First-principles data

ScGa2AlN4 [P-42m]; GGA-PBEsol; volume per atom 11.8 Å³ per atom
mixed-valence perovskite CsAuCl$_3$; r²SCAN+D4; calculated minimum vertical band gap 0.656 eV
Mg$_2$SiO$_4$ [Fd$\bar{3}$m, cubic]; PET-OMAD-S (machine-learned potential); volume per atom 9.4 Å³ per atom [measured: volume 9.36 Å³/atom (diffraction)]
rock-salt BaTe [Fm-3m], -1.5% uniaxial strain along [110]; DFT-LDA; volume per atom 40.3 Å³ per atom [measured: unstrained BaTe (Fm-3m): volume 42.62 Å³/atom (diffraction)]
antifluorite Li$_2$Te [Fm$\bar{3}$m, cubic]; GGA-PBE; volume per atom 23.1 Å³ per atom [measured: volume 22.93 Å³/atom (diffraction)]
CuS2 [Pa-3]; revTPSS (remark: doubtful: it includes the strain energy of another functional's geometry); formation energy per atom -0.07 eV/atom
antifluorite Na$_2$S, at 2 GPa; GW (G₀W₀@PBE); calculated band gap 4.47 eV
LaCu2Si2 [I4/mmm]; GGA-PBEsol; DOS within ~0.2 eV of E$_F$ 0.284 states/eV per atom; isotropically averaged Drude plasma energy 4.951 eV; ab-plane unscreened plasma frequency 4.914 eV; unscreened plasma frequency along c 5.025 eV; direction-averaged ρλ 14.97 10⁻¹⁶ Ω m²; ρ$_{0λ}$ within the basal plane 16.03 10⁻¹⁶ Ω m²
BN [F-43m], +0.5% biaxial strain in the (001) plane; PBEsol+D3(BJ); calculated minimum vertical band gap 8.764 eV [measured: BN (hexagonal (layered), P63/mmc): smallest direct gap 6.42 eV (film, 300 K, photocurrent excitation spectroscopy)]
hexagonal Na3Sb [P63/mmc], -1% biaxial strain in the (0001) plane; r²SCAN; a-axis length 5.266 Å; cell parameter along the c axis 9.483 Å; density 2.781 g/cm3; average nearest-neighbor distance 3.097 Å; min. Sb–1NN distance 3.041 Å; distance from Sb to its farthest first-shell neighbor 3.430 Å [measured: unstrained Na3Sb (hexagonal, P63/mmc): density 2.68 g/cm³ (calculated from X-ray cell); unstrained Na3Sb (α, hexagonal, P63/mmc): a = 5.36, c = 9.5 Å]
3R-AgInO$_2$, +1.5% biaxial strain in the (0001) plane; CHGNet 0.3.0 (machine-learned potential); volume per atom 15.8 Å³ per atom [measured: unstrained AgInO2 (R-3m): volume 14.63 Å³/atom (diffraction)]
alpha-Ta$_2$C [P$\bar{3}$m1, trigonal], +3% uniaxial strain along [0001], other dimensions held; GGA-PBEsol (remark: doubtful); mean carrier speed at the Fermi energy 3.818 10⁵ m/s; isotropically averaged Drude plasma energy 3.349 eV; ab-plane unscreened plasma frequency 3.232 eV; unscreened plasma frequency along c 3.570 eV
HfZr$_2$NbN$_4$ [I$\bar{4}$m2, tetragonal]; r²SCAN; K$_0$ 280 GPa
CSi$_2$ [P3m1, trigonal]; GGA-PBEsol; DOS within ~0.2 eV of E$_F$ 0.201 states/eV per atom
cubic BP, -2% uniaxial strain along [111]; GFN1-xTB (tight binding); strain energy per atom 5.518 meV atom⁻¹; uniaxial tensile stress (negative in compression) -7.473 GPa
half-Heusler TaFeSb; DFT-LDA; harmonic mean of the directional hole effective masses 0.944 m_0
rock-salt SrO [Fm-3m], at 6 GPa; PET-OMAD-S (machine-learned potential) (remark: without LO-TO splitting); ω$_{max}$(Γ) 231 cm-1 [measured: SrO (Fm-3m) at ambient pressure: highest zone-centre phonon 224.2 cm⁻¹ (TO mode)]
B1 SrTe; GGA-PBEsol; volume per atom 36.0 Å³ per atom
Au2CuIn [P3m1]; r²SCAN; mean carrier speed at the Fermi energy 10.02 10⁵ m/s
hexagonal close-packed La, at 2 GPa; r²SCAN; DOS within ~0.2 eV of E$_F$ 1.679 states/eV per atom; isotropically averaged Drude plasma energy 5.130 eV; ab-plane unscreened plasma frequency 4.868 eV; unscreened plasma frequency along c 5.616 eV; direction-averaged ρλ 9.362 10⁻¹⁶ Ω m²; ρ$_{0λ}$ within the basal plane 10.74 10⁻¹⁶ Ω m²
bcc V, +1% biaxial strain in the (001) plane, other dimensions held; GGA-PBEsol; electrical resistivity at 300 K 25.7 μΩ·cm [measured: unstrained V (bcc, Im-3m): resistivity 20 μΩ cm (298 K)]
NbRuAgAl [I-4m2]; GGA-PBEsol; calculated band gap 0.00 eV
AgAu [P4/mmm, tetragonal]; GGA-PBEsol; polycrystalline longitudinal sound velocity 3.581 km/s; polycrystalline transverse sound velocity 1.522 km/s; Debye temperature from elastic wave velocities 200.2 K
Na$_2$PdH$_2$ [I4/mmm, tetragonal]; GGA-PBE; calculated band gap 0.00 eV
CsAu [Pm$\bar{3}$m, cubic], -1.2% uniaxial strain along [001]; r²SCAN; calculated band gap 1.30 eV [measured: unstrained CsAu (Pm-3m): optical gap 2.6 eV (optical absorption)]
rock-salt ScSb [Fm$\bar{3}$m, cubic], -0.5% biaxial strain in the (110) plane; GGA-PBEsol; wavenumber of the lowest-lying optical phonon at the Brillouin zone centre (negative if imaginary) 221.0 cm-1; e-ph coupling constant 0.116; 300 K electron mean free path 25.70 nm
B2NP [P3m1], +1.5% biaxial strain in the (0001) plane; GGA-PBEsol; harmonic mean of the directional hole effective masses 0.328 m_0; strain energy per atom 6.323 meV atom⁻¹; mean biaxial stress (tension positive) 7.766 GPa
breithauptite (NiSb) [P6$_3$/mmc, hexagonal], at 15 GPa; GGA-PBE; calculated band gap 0.00 eV
ordered InP$_{0.5}$As$_{0.5}$ [R$\bar{3}$m, rhombohedral]; GFN1-xTB (tight binding); volume per atom 19.6 Å³ per atom
zinc-blende CdTe, at 1 GPa; PET-MAD-S 1.6+D3(BJ) (machine-learned potential); volume per atom 33.7 Å³ per atom [measured: CdTe (F-43m) at ambient pressure: volume 34.01 Å³/atom (diffraction)]
rock-salt YSe; GGA-PBE; K$_0$ 79 GPa [measured: bulk modulus 82 GPa]
osbornite (TiN), at 10 GPa; GFN1-xTB (tight binding); volume per atom 8.8 Å³ per atom [measured: TiN (Fm-3m) at ambient pressure: volume 9.51 Å³/atom (diffraction)]